First-principles data

transition-state theory on rev-vdW-DF2//r2SCAN+rVV10 predicts that (cyclopentadienyl)tris(dimethylamido)hafnium adsorbed on a full inhibitor layer of diethyl sulfide (bound by Et2S → C2H5S* + C2H5*; 2.7 per nm²) on bare (110) face of tungsten (1.48 nm² periodic slab model) (remark: not checked against measurements; with estimated vibrations) has a log10 of the first-order rate constant for molecular desorption in s⁻¹ at 150 °C of 12.9.
ωB97M-V//PBE0-D3(BJ) predicts that the gas-phase reaction W(NEtMe)5 → W(NHMe)(NEtMe)4 + C2H4 (remark: not checked against measurements) has an enthalpy of activation at 298 K (one step) of 234.9 kJ mol⁻¹, a ΔG^‡ for one step at 298 K, 1 bar of 236 kJ mol⁻¹, a ΔG^‡ for one step at 500 K, 1 bar of 237 kJ mol⁻¹ and a ΔG^‡ for one step at 700 K, 1 bar of 237 kJ mol⁻¹.
RPBE on rescaled PBEsol geometries predicts that triangular Ru_15 adatom clusters on the (0001) surface of Ru (P63/mmc, #194) (6×6 cell, unreconstructed, 1 ML high in bulk stacking, all A-step edges (square microfacets) vs. all B-step edges (triangular microfacets)) (remark: not checked against measurements; includes the corners and the periodic images) has an energy of the A-step island relative to the B-step island of 1588 meV and an island energy difference ΔE (A-type minus B-type steps) normalized by the perimeter in atomic spacings of 96.6 meV.
HSE06 hybrid DFT gives V_O in amorphous In-Ga-Zn-O (In:Ga:Zn = 2:1:3 at. ratio) (sample #6 (162 atoms), Fermi level at the CBM, relative to ½O2) (remark: a learned potential made the glass; not checked against measurements) a lowest defect formation energy over all sites, charge state +2 of 1.65 eV and a lowest defect formation energy over all sites, charge state 0 of 2.52 eV.
RPBE gives full-Heusler InZrNi2 a unit-cell edge length a of 6.377 Å. Experiment gives InZrNi2 (Fm-3m) a = 6.288 Å.
r2SCAN on r2SCAN+rVV10 geometries gives an unsupported 10-cation-layer (101) slab cleaved from ferroelectric o-HfO2 (Pca21) (bare slab, polar direction along c) (remark: not checked against measurements) an E_rel of the parent crystal (reference: bulk monoclinic P21/c) of 61.7 meV per cation.
r2SCAN meta-GGA gives a C_O-F_i pair in alpha-quartz SiO2 (charge -1, C1 symmetry, local vibrational mode: the only one, shared by the defect's F and C, in a phonon gap) a fraction of the mode's kinetic energy localized on the defect's C atom of 0.57, a fraction of the mode's kinetic energy localized on the defect's F atom of 0.23, a greater of the fractional contributions to the mode kinetic energy from the 2 Si neighbours 1.74 Å away from the C of the defect of 0.05, a fraction of the mode's kinetic energy on a Si atom 1.74 Å from the defect's C atom (smaller fraction of 2 such atoms) of 0.04 and a polar angle θ of the displacement relative to c (defect C) of 66 degrees.
binary-encounter-Bethe (BEB) theory on Hartree-Fock orbitals with an ωB97M-V threshold predicts that gaseous TeO2Br2 (name: dibromodioxotellurium) (remark: not checked against measurements) has a peak total electron-impact ionisation cross-section of 12.7 Å² and an electron energy at the ionization cross section maximum of 77 eV.
scalar-relativistic Hartree-Fock gives a free pair of neutral lithium and sulfur atoms (zero of energy at infinitely separated atoms, lowest electronic state obtained) (remark: not checked against measurements) a potential energy of interaction with the atoms 0.6 Å apart of 94.25 eV, a potential energy of interaction with the atoms 0.7 Å apart of 57.87 eV, a potential energy of interaction with the atoms 0.8 Å apart of 38.03 eV, a potential energy of interaction with the atoms 0.9 Å apart of 26.42 eV, a potential energy of interaction with the atoms 1 Å apart of 18.70 eV and a potential energy of interaction with the atoms 1.1 Å apart of 12.96 eV.
r2SCAN-D4/SMD//B3LYP-D4 predicts that the oxidation of the Ge–H bond in the SiGe cluster model Ge(SiH3)F2–H by HO2⁻ in water (extra explicit H2O: 3, etchant: 1 mol/L, reaction type: multistep oxidation) (remark: this method missed its lab check) has a Gibbs free energy of association of the separated reactants into the reactant complex at 25 °C of 10.5 kJ mol⁻¹, a G(adduct intermediate) − G(separated reactants) at 25 °C of -33.1 kJ mol⁻¹, a ΔG(TS2) vs. separated reactants (H–O forming, Ge–H and O–O breaking, 25 °C) of 29.7 kJ mol⁻¹ and a ΔG(separated reactants → product complex) at 25 °C of -431.8 kJ mol⁻¹.
rev-vdW-DF2 gives the dissociation of adsorbed Ta(CH3O)3(NH3) to adsorbed Ta(CH3O)2(NH3) and CH3O on N-terminated ε-TaN(10-11) (remark: this method puts whole depositions too far uphill) a ΔEr (each adsorbed species calculated separately) of -0.57 eV.
r2SCAN meta-GGA gives an O atom (bonded to 2 Ga; to 2 Ga and 1 Zn without the defect; 2.41 Å from the defect) at an O vacancy holding one H (charge -1; as H on metal; the missing O was bonded to 1 In, 2 Ga and 1 Zn; nearest metals Ga at 1.9 Å, Ga at 2.2 Å, In at 2.3 Å, Ga at 2.9 Å and Zn at 3.0 Å) in underdense amorphous InGaZnO4 of density 4.75 g/cm³ (remark: not checked against measurements; a learned potential made the glass; metals trap two of the electrons, and in HSE06 such forms are almost never as stable as charge +1; without the cell's charged background, about 0.2 eV higher per unit of positive charge; with the core hole its sign may differ) an initial-state oxygen 1s core-electron binding energy minus its mean value in the film without defects of -1.09 eV and an initial-state chemical shift of the O 1s XPS binding energy from the same atom's defect-free value of -0.41 eV.
rev-vdW-DF2 gives a coherently strained Al film on bare cubic TaN(100) (remark: the same calculation in r2SCAN+rVV10 missed its lab check on wetting; depends on the slab's thickness, as the crystal is unstable; includes a change of the substrate itself; a soft, vacancy-free slab, unlike the real crystal; the slab's layers can slide, which moves energies by 0.2 eV) a ΔE per atom for adding monolayer 2 from unstrained bulk metal of 0.16 eV.
PBE0-D3(BJ) predicts that gaseous TiMeCl3 has a distance from the central Ti to the ligand C atom of 2.021 Å, a distance from the central Ti to the ligand Cl atom of 2.178 Å, an intrinsic atomic orbital (IAO) charge of the central Ti atom of 1.25 e and a Bader partial charge on the Ti centre of 2.01 e.
r2SCAN meta-GGA gives the γ-line for a rigid shift of 1/2[1-10] on the (111) plane of TiN (Fm-3m, #225) a magnitude of the slip vector of 2.993 Å.
HSE06 hybrid DFT predicts that the Ti_i defect in β-Si3N4 (charge 0, spin 1, about Ci symmetry, nucleus: Si with 4 N at 1.72 to 1.76 Å, 2.8 Å from the atom with the most spin, mean of 2 alike) (remark: this charge is never the stable one) has a net unpaired spin inside the atomic Voronoi polyhedron of 0.028 electrons, a s-orbital spin population in the atom's PAW sphere of -0.001 electrons, an integrated p spin density inside the atomic PAW sphere of 0.004 electrons and an atomic d spin population ρd (PAW sphere) of 0.006 electrons.